r2SCAN+D3(BJ) predicts that B1-MoN has a D_calc of 9.093 g/cc, a nearest-neighbor distance averaged over all atoms of 2.157 Å, a lattice parameter along the a axis of 4.315 Å and a shortest interatomic distance involving Mo of 2.157 Å. When MoN (B1 (rock-salt), Fm-3m) is measured, a = 4.21 Å (polycrystalline sputtered film, stoichiometric, X-ray diffraction). When MoN (hexagonal) is measured, the density is 9.2 g/cm³ (298 K).

PBEsol gives monoclinic Al₂N₅Sc₃ (C2/m) a D_calc of 4.233 g/cc, a nearest-neighbor distance averaged over all atoms of 2.079 Å, a lattice parameter along the a axis of 9.566 Å, a lattice constant b of 4.378 Å, a lattice parameter c of 6.747 Å and an angle between the a and c axes of the conventional cell of 134.0 degrees.

PBE predicts that orthorhombic MoO₈TaV₂ (Cmmm) has a D_calc of 6.386 g/cc, a nearest-neighbor distance averaged over all atoms of 1.982 Å, a lattice parameter along the a axis of 6.606 Å, a lattice constant b of 6.721 Å, a lattice parameter c of 5.935 Å and a mean Ta-site bond distance (CN = 6) of 2.013 Å.

PBEsol gives In3Ag5Se4 (Cm) a D_calc of 7.281 g/cc, a nearest-neighbor distance averaged over all atoms of 2.624 Å, a lattice parameter along the a axis of 9.555 Å, a lattice constant b of 6.984 Å, a lattice parameter c of 8.888 Å and an angle between the a and c axes of the conventional cell of 112.7 degrees.

rev-vdW-DF2 gives hexagonal CGe₂Si (P6̄m2) (under 4 GPa) a D_calc of 4.956 g/cc, a nearest-neighbor distance averaged over all atoms of 2.274 Å, a minimum first-shell coordination distance d_min of Si of 2.312 Å, a longest Si–X distance (X = first-shell neighbor) of 2.312 Å and a volumetric change of -29.76 %.

PBE gives YIn2GaN4 (Pmm2) a D_calc of 7.199 g/cc, a nearest-neighbor distance averaged over all atoms of 2.281 Å, a lattice parameter along the a axis of 3.303 Å, a lattice constant b of 4.739 Å, a lattice parameter c of 6.547 Å and a mean Ga-site bond distance (CN = 6) of 2.279 Å.

PBEsol gives orthorhombic AgCoIr (Imm2) a D_calc of 14.19 g/cc, a nearest-neighbor distance averaged over all atoms of 2.551 Å, a lattice parameter along the a axis of 2.686 Å, a lattice constant b of 3.538 Å, a lattice parameter c of 8.846 Å and a mean Ir-site bond distance (CN = 12) of 2.710 Å.

PBEsol predicts that orthorhombic BaHfMgO₆Zr (Pmmm) has a D_calc of 6.289 g/cc, a nearest-neighbor distance averaged over all atoms of 2.219 Å, a lattice parameter along the a axis of 4.108 Å, a lattice constant b of 5.820 Å, a lattice parameter c of 5.824 Å and a mean Mg-site bond distance (CN = 12) of 2.890 Å.

PBE predicts that Sr2TiSnO6 (Pmm2) has a D_calc of 5.543 g/cc, a nearest-neighbor distance averaged over all atoms of 2.110 Å, a lattice parameter along the a axis of 4.027 Å, a lattice constant b of 8.009 Å, a lattice parameter c of 4.068 Å and a mean Sr-site bond distance (CN = 12) of 2.854 Å.

PBEsol predicts that hexagonal Fe₂Si (P6₃/mmc) has a D_calc of 7.051 g/cc, a nearest-neighbor distance averaged over all atoms of 2.332 Å, a lattice parameter along the a axis of 3.969 Å, a lattice parameter c of 4.827 Å and a mean Si-site bond distance (CN = 11) of 2.476 Å. When Fe2Si (phase not stated) is measured, the density is 7 g/cm³.

PBEsol gives orthorhombic BCoPt (Ima2) a D_calc of 14.15 g/cc, a nearest-neighbor distance averaged over all atoms of 2.082 Å, a lattice parameter along the a axis of 4.479 Å, a lattice constant b of 5.305 Å, a lattice parameter c of 5.233 Å and a mean Pt-site bond distance (CN = 15) of 2.625 Å.

r²SCAN gives orthorhombic B₄CdSn (Pmmm) a D_calc of 6.477 g/cc, a nearest-neighbor distance averaged over all atoms of 2.115 Å, a lattice parameter along the a axis of 3.136 Å, a lattice parameter c of 5.469 Å and a mean Sn-site bond distance (CN = 12) of 2.744 Å.

PBE gives cubic CuSbSr (F4̄3m) a D_calc of 5.717 g/cc, a nearest-neighbor distance averaged over all atoms of 2.953 Å, a lattice parameter along the a axis of 6.819 Å and a mean Sr-site bond distance (CN = 4) of 2.953 Å.

PBEsol predicts that hexagonal AsMo (P6₃/mmc) has a D_calc of 8.976 g/cc, a nearest-neighbor distance averaged over all atoms of 2.538 Å, a lattice parameter along the a axis of 3.300 Å, a lattice parameter c of 6.705 Å and a mean As-site bond distance (CN = 6) of 2.538 Å.

PBEsol gives cubic Laves phase LuAl2 (Fd-3m) a D_calc of 6.733 g/cc, a nearest-neighbor distance averaged over all atoms of 2.869 Å, a lattice parameter along the a axis of 7.673 Å and a mean Lu-site bond distance (CN = 16) of 3.216 Å. In experiments on it, the density is 6.552 g/cm³ (X-ray density) and a = 7.742 Å (powder XRD).

PBEsol gives tetragonal NiTi (P4/nmm) (under 7.5 GPa) a D_calc of 7.051 g/cc, a nearest-neighbor distance averaged over all atoms of 2.445 Å and a shortest interatomic distance involving Ni of 2.445 Å. As measured, NiTi (austenite, Pm-3m) at ambient pressure has a density of 6.45 g/cm³ (typical value for wire).

PBEsol gives W (Im-3m) a D_calc of 19.46 g/cc, a nearest-neighbor distance averaged over all atoms of 2.732 Å, a lattice parameter along the a axis of 3.154 Å and a mean W-site bond distance (CN = 8) of 2.732 Å. As measured, it has a density of 19.3 g/cm³ (bulk) and a = 3.165 Å (bcc, hydrogen annealed at 1400 C).

PBEsol gives tetragonal AgAsCl₆Cs₂ (P4/mmm) a D_calc of 3.994 g/cc, a nearest-neighbor distance averaged over all atoms of 2.710 Å, a lattice parameter along the a axis of 5.069 Å, a lattice parameter c of 10.70 Å and a mean As-site bond distance (CN = 6) of 2.507 Å.

PBEsol predicts that InGaAs2 (Pmmn) has a D_calc of 5.672 g/cc, a nearest-neighbor distance averaged over all atoms of 2.541 Å, a lattice parameter along the a axis of 4.245 Å, a lattice constant b of 5.618 Å, a lattice parameter c of 8.211 Å and a mean As-site bond distance (CN = 3) of 2.602 Å.

PBE gives orthorhombic CuFeY (Imma) a D_calc of 6.981 g/cc, a nearest-neighbor distance averaged over all atoms of 2.707 Å, a lattice parameter c of 7.530 Å and a mean Fe-site bond distance (CN = 6) of 2.588 Å.

PBEsol predicts that LiErSe2 (R-3m) has a D_calc of 6.299 g/cc, a nearest-neighbor distance averaged over all atoms of 2.791 Å, a lattice parameter along the a axis of 4.015 Å, a lattice parameter c of 18.82 Å and a mean Er-site bond distance (CN = 6) of 2.815 Å.

PBE gives monoclinic CdO₆V₂ (C2/m) a D_calc of 3.802 g/cc, a nearest-neighbor distance averaged over all atoms of 1.782 Å, a lattice parameter along the a axis of 10.52 Å, a lattice constant b of 3.611 Å, a lattice parameter c of 7.248 Å and an angle between the a and c axes of the conventional cell of 100.2 degrees.

PBEsol predicts that hexagonal P₂ScTa (P6̄m2) (P6̄m2 chemical order, 5% hetero-pairs) has a D_calc of 7.012 g/cc, a nearest-neighbor distance averaged over all atoms of 2.539 Å, a lattice parameter along the a axis of 3.624 Å and a lattice parameter c of 23.97 Å.

PBE gives cubic Br₃ClNa₄ (Pm3̄m) a D_calc of 2.885 g/cc, a nearest-neighbor distance averaged over all atoms of 2.978 Å, a lattice parameter along the a axis of 5.956 Å and a mean Na-site bond distance (CN = 6) of 2.978 Å.

r2SCAN+D3(BJ) gives monoclinic ReS₈TaTi₂ (P2/m) a D_calc of 5.237 g/cc, a nearest-neighbor distance averaged over all atoms of 2.413 Å, a lattice parameter along the a axis of 5.762 Å, a lattice constant b of 3.319 Å, a lattice parameter c of 12.07 Å and an angle between the a and c axes of the conventional cell of 98.91 degrees.

PBEsol predicts that cubic Na₃SbSe₄ (+2% biaxial strain parallel to (001)) has a D_calc of 4.040 g/cc, a nearest-neighbor distance averaged over all atoms of 2.715 Å, a minimum first-shell coordination distance d_min of Sb of 2.503 Å, a longest Sb–X distance (X = first-shell neighbor) of 2.503 Å and an out-of-plane strain normal to (001) of -1.494 %.

r²SCAN predicts that monoclinic C₅Ta₂TiW₂ (C2/m) has a D_calc of 13.03 g/cc, a nearest-neighbor distance averaged over all atoms of 2.149 Å, a lattice parameter along the a axis of 10.36 Å, a lattice constant b of 3.108 Å, a lattice parameter c of 7.608 Å and an angle between the a and c axes of the conventional cell of 119.3 degrees.

r²SCAN gives Rb4ZnPAs (R3m) a D_calc of 3.068 g/cc, a nearest-neighbor distance averaged over all atoms of 2.953 Å, a lattice parameter along the a axis of 5.947 Å, a lattice parameter c of 27.20 Å and an average distance from the Rb site to its first coordination shell of 3.820 Å.

PBE+D3(BJ) gives 1T-SSeSn a D_calc of 5.291 g/cc, a nearest-neighbor distance averaged over all atoms of 2.643 Å, a lattice parameter along the a axis of 3.753 Å, a lattice parameter c of 5.909 Å and a mean Sn-site bond distance (CN = 6) of 2.657 Å.

r²SCAN gives orthorhombic AlNb (Cmme) a D_calc of 5.897 g/cc, a nearest-neighbor distance averaged over all atoms of 2.733 Å, a lattice parameter along the a axis of 3.642 Å, a lattice constant b of 4.354 Å, a lattice parameter c of 8.515 Å and a mean Nb-site bond distance (CN = 14) of 3.041 Å.

PBEsol gives VW (R-3m) a D_calc of 13.56 g/cc, a nearest-neighbor distance averaged over all atoms of 2.624 Å, a lattice parameter along the a axis of 8.713 Å and a lattice parameter c of 5.247 Å.

PBEsol gives tetragonal HfO₈Si₂Sn (I4̄m2) a D_calc of 6.213 g/cc, a nearest-neighbor distance averaged over all atoms of 1.713 Å, a lattice parameter along the a axis of 6.541 Å, a lattice parameter c of 6.014 Å and a mean Sn-site bond distance (CN = 8) of 2.190 Å.